DFT results

compound, symmetry, system, theory, remark, result, experimental value
MoN2, "P-6m2, hexagonal", biaxially strained by +2.25% in the (0001) plane, MACE-MPA-0+D3(BJ) (machine-learned potential), -, average volume per atom 9.6 Å³/atom, -
TiZr5C3, "R3, rhombohedral", -, r2SCAN+SOC, -, average DOS within approximately ±0.2 eV of the Fermi level 0.600 states/eV per atom, -
FeRu3Pt4, I4/mmm, -, DFT (r2SCAN), not the ground state, net magnetic moment μ 0.82 μB/atom, -
Be3MgTe4, "P-43m, cubic", -, DFT (PBEsol), -, minimum optical phonon frequency ω_min at the Γ point (imaginary modes negative) 74.74 cm-1, -
ordered Mg0.75Zn0.25S0.75Te0.25, "Pm, monoclinic", -, DFT (PBEsol), -, average volume per atom 23.9 Å³/atom, -
Ca3PIBr2, P4/mmm, -, r2SCAN+D3(BJ)+SOC, -, electron effective mass 0.37 mₑ, -
In2Al2NSb3, Pmm2, -, DFT (r2SCAN), -, heat of formation -0.05 eV per atom, -
BaMo2O4, "Cmcm, orthorhombic", -, DFT (PBEsol), -, vt (polycrystal) 3.695 km/s; Debye temperature derived from elastic moduli 532.7 K, -
Sr2GeSe4, "P2_1/m, monoclinic", -, hybrid DFT (HSE06), -, computed band-gap energy 2.34 eV, Sr2GeSe4 (Ama2): band gap = 2.0 eV (optical)
W5Mo4, C2/m, -, DFT (r2SCAN), -, average volume per atom 15.8 Å³/atom, -
Ti2ZrVGe2, "P-4m2, tetragonal", -, PET-OMat-S (machine-learned potential), -, heat of formation -0.48 eV per atom, -
TiMnIrSn, "F-43m, cubic", -, DFT (PBEsol), -, computed smallest direct gap 0.223 eV, -